Simulation summary

formula  space group  case  theory  remark  result  experiment
La2 O5 Te2 Zr2  I4/mmm, #139  pressure: 12 GPa  HSE06  -  lattice constant a 4.023 Å; lattice constant c 24.86 Å; density 6.566 g/cm³; mean distance to the nearest neighbour 2.296 Å; shortest distance from Zr to its first shell of neighbours 1.902 Å; longest distance from Zr to its first shell of neighbours 2.067 Å  -
ordered AlP0.75As0.25  P-4m2, #115  (001) in-plane biaxial strain of +1%  r²SCAN  -  lattice constant a 3.945 Å; lattice constant c 10.93 Å; density 2.692 g/cm³; mean distance to the nearest neighbour 2.393 Å; shortest distance from P to its first shell of neighbours 2.385 Å; longest distance from P to its first shell of neighbours 2.387 Å  -
Rb2SeCl4IBr  I4mm  -  r²SCAN  -  lattice constant a 7.490 Å; lattice constant c 10.27 Å; density 3.451 g/cm³; mean distance to the nearest neighbour 2.760 Å; shortest distance from Se to its first shell of neighbours 2.424 Å; longest distance from Se to its first shell of neighbours 2.762 Å  -
Rh1 Te5  Cmmm, #65  pressure: 1.5 GPa  r2SCAN+rVV10  -  lattice constant a 4.004 Å; lattice constant b 14.07 Å; lattice constant c 5.888 Å; density 7.417 g/cm³; mean distance to the nearest neighbour 2.813 Å; mean distance from the Rh site to its 6 nearest neighbours 2.751 Å  -
BaFe2Se4  I4/m  -  r²SCAN  not the ground state  lattice constant a 8.138 Å; lattice constant c 5.352 Å; density 5.292 g/cm³; mean distance to the nearest neighbour 2.503 Å  a = 8.015, c = 5.494 Å (295 K, powder X-ray diffraction)
InSb2Te  P-1  -  PBEsol  -  lattice constant a 4.290 Å; lattice constant b 6.905 Å; lattice constant c 9.007 Å; density 6.855 g/cm³; mean distance to the nearest neighbour 2.929 Å; shortest distance from Sb to its first shell of neighbours 2.914 Å  -
In1 O3 Sb1  R3m, #160  -  r²SCAN  -  lattice constant a 5.967 Å; lattice constant c 7.700 Å; density 5.972 g/cm³; mean distance to the nearest neighbour 2.019 Å  -
C2 In1 Si1 Zr4  P-6m2, #187  -  PBEsol  -  lattice constant a 3.310 Å; lattice constant c 14.21 Å; density 6.551 g/cm³; mean distance to the nearest neighbour 2.458 Å  -
ordered Ir3Si0.5Ge0.5  I-42m, #121  uniaxially strained by +2.25% along [001]  r²SCAN  -  lattice constant a 5.227 Å; lattice constant c 8.262 Å; density 18.45 g/cm³; mean distance to the nearest neighbour 2.497 Å; shortest distance from Si to its first shell of neighbours 2.449 Å; longest distance from Si to its first shell of neighbours 2.614 Å  -
Ga5 Hf1 Ru1  P4/mmm, #123  -  r²SCAN  -  lattice constant a 4.192 Å; lattice constant c 6.649 Å; density 8.928 g/cm³; mean distance to the nearest neighbour 2.604 Å  -
TaMo5  P2/m  -  r²SCAN  -  lattice constant a 4.480 Å; lattice constant b 4.486 Å; lattice constant c 5.269 Å; density 11.45 g/cm³; mean distance to the nearest neighbour 2.735 Å; mean distance from Ta to its 8 nearest neighbours 2.758 Å  -
Ag1 Cd3  Cmmm, #65  -  r²SCAN  doubtful: two programs disagree under PBEsol  lattice constant a 5.961 Å; lattice constant c 3.127 Å; mean distance to the nearest neighbour 2.980 Å  -
ordered In0.75Al0.25Sb0.25As0.75  Pmm2, #25  pressure: 2 GPa  r²SCAN  -  lattice constant a 4.288 Å; lattice constant b 4.265 Å; lattice constant c 12.12 Å; density 5.380 g/cm³; mean distance to the nearest neighbour 2.587 Å; mean distance from the Sb site to its 4 nearest neighbours 2.691 Å  -
ordered Sc0.75Al0.25N  C2/m, #12  (001) in-plane biaxial strain of +0.75%  r²SCAN  -  lattice constant a 10.39 Å; lattice constant b 3.136 Å; lattice constant c 5.394 Å; density 4.179 g/cm³; mean distance to the nearest neighbour 2.170 Å; shortest distance from N to its first shell of neighbours 2.147 Å  -
Co1 Pt3  C2/m, #12  (001) in-plane biaxial strain of +1.2%  r²SCAN  -  lattice constant a 9.197 Å; lattice constant b 2.776 Å; lattice constant c 4.682 Å; density 18.26 g/cm³; mean distance to the nearest neighbour 2.705 Å; shortest distance from Pt to its first shell of neighbours 2.699 Å  -
Be2CuAlTe4  I-42m  -  r²SCAN  -  lattice constant a 5.839 Å; lattice constant c 11.73 Å; density 5.138 g/cm³; mean distance to the nearest neighbour 2.506 Å; shortest distance from Te to its first shell of neighbours 2.479 Å; longest distance from Te to its first shell of neighbours 2.620 Å  -
ordered Mo0.5W0.5SSe  Cm, #8  -  r2SCAN+D3(BJ)  -  lattice constant a 12.85 Å; lattice constant b 3.237 Å; lattice constant c 5.592 Å; density 7.223 g/cm³; mean distance to the nearest neighbour 2.440 Å; mean distance from Mo to its 6 nearest neighbours 2.465 Å  -
C1 Mg1 N2  R-3m, #166  (0001) in-plane biaxial strain of +2%  r²SCAN  -  lattice constant a 3.329 Å; lattice constant c 14.04 Å; density 2.377 g/cm³; mean distance to the nearest neighbour 1.474 Å; shortest distance from C to its first shell of neighbours 1.225 Å; longest distance from C to its first shell of neighbours 1.225 Å  unstrained C1 Mg1 N2 (R-3m): a = 3.273, c = 14.128 Å (powder X-ray diffraction)
wurtzite ZnS  P63mc  at 2 GPa  r²SCAN  -  lattice constant a 3.775 Å; lattice constant c 6.196 Å; density 4.233 g/cm³; mean distance to the nearest neighbour 2.315 Å; shortest distance from S to its first shell of neighbours 2.315 Å; longest distance from S to its first shell of neighbours 2.318 Å  ZnS (hexagonal, P63mc) at ambient pressure: a = 3.82, c = 6.26 Å; ZnS (wurtzite 2H, P63mc) at ambient pressure: density 4.09 g/cm³ (X-ray density)
Cl2 F1 O1 P1  P21/c, #14  pressure: 4 GPa  r2SCAN+D3(BJ)  -  lattice constant a 8.482 Å; lattice constant b 5.371 Å; lattice constant c 8.389 Å; density 2.644 g/cm³; mean distance to the nearest neighbour 1.674 Å; shortest distance from P to its first shell of neighbours 1.454 Å  -
Ca1 La2 O6 Sn1  R3, #146  -  r²SCAN  -  lattice constant a 5.911 Å; lattice constant c 14.41 Å; density 6.086 g/cm³; mean distance to the nearest neighbour 2.151 Å  -
Ti2NbMoN4  P-6m2  -  r²SCAN  -  lattice constant a 2.902 Å; lattice constant c 11.06 Å; density 7.013 g/cm³; mean distance to the nearest neighbour 2.161 Å  -
Cl5 O1 Rb2 W1  I4mm, #107  uniaxially strained by -0.75% along [001]  r²SCAN  -  lattice constant a 6.998 Å; lattice constant c 9.918 Å; density 3.747 g/cm³; mean distance to the nearest neighbour 2.502 Å; shortest distance from O to its first shell of neighbours 1.705 Å; longest distance from O to its first shell of neighbours 1.705 Å  -
N4 W1 Zn3  I-42m, #121  -  r²SCAN  -  lattice constant a 4.615 Å; lattice constant c 9.114 Å; density 7.460 g/cm³; mean distance to the nearest neighbour 1.932 Å  -
F6 Mg1 Sn1  R-3, #148  -  r²SCAN  doubtful: two programs disagree under PBEsol  lattice constant a 5.197 Å  a = 5.31, c = 13.58 Å (LiSbF6 type)
Cs1 Ga1 Se2  C2/c, #15  pressure: 1 GPa  r²SCAN  -  lattice constant a 7.524 Å; lattice constant b 12.41 Å; lattice constant c 6.152 Å; density 4.569 g/cm³; mean distance to the nearest neighbour 2.735 Å; shortest distance from Ga to its first shell of neighbours 2.411 Å  Cs1 Ga1 Se2 (C2/c): a = 11.048 Å (293 K, powder X-ray diffraction, on the paper's own axes)
ordered Mg0.5Cd0.5S0.5Se0.5  P3m1, #156  -  r²SCAN  -  lattice constant a 4.173 Å; lattice constant c 6.816 Å; density 4.003 g/cm³; mean distance to the nearest neighbour 2.531 Å; shortest distance from Se to its first shell of neighbours 2.579 Å; longest distance from Se to its first shell of neighbours 2.619 Å  -
Al6 Co1 Ir2 Ti3  Cmmm, #65  pressure: 5 GPa  r²SCAN  -  lattice constant a 4.038 Å; lattice constant b 12.11 Å; lattice constant c 6.901 Å; density 7.370 g/cm³; mean distance to the nearest neighbour 2.566 Å; shortest distance from Ir to its first shell of neighbours 2.498 Å  -
ThCr2Si2-type LaCo2P2  -  pressure: 6 GPa  r²SCAN  -  lattice constant a 3.777 Å; lattice constant c 10.66 Å; density 6.958 g/cm³; mean distance to the nearest neighbour 2.368 Å; shortest distance from P to its first shell of neighbours 2.185 Å; longest distance from P to its first shell of neighbours 2.185 Å  LaCo2P2 (I4/mmm) at ambient pressure: a = 3.815, c = 11.04 Å
F8 In1 Pd2  C2/m, #12  uniaxially strained by +0.5% along [010]  r²SCAN  -  lattice constant a 8.997 Å; lattice constant b 6.895 Å; lattice constant c 4.927 Å; density 5.297 g/cm³; mean distance to the nearest neighbour 1.971 Å; shortest distance from In to its first shell of neighbours 2.063 Å  -
BaHN  I4mm  -  r²SCAN  -  lattice constant a 4.058 Å; lattice constant c 6.348 Å; density 4.839 g/cm³; mean distance to the nearest neighbour 1.538 Å; mean distance from Ba to its 10 nearest neighbours 2.866 Å  -
Cu4 Mg1 Sc1  F-43m, #216  uniaxially strained by +2% along [111]  r²SCAN  -  lattice constant a 7.028 Å; density 6.191 g/cm³; mean distance to the nearest neighbour 2.608 Å; shortest distance from Cu to its first shell of neighbours 2.456 Å; longest distance from Cu to its first shell of neighbours 2.517 Å; mean transverse strain -0.439 %  -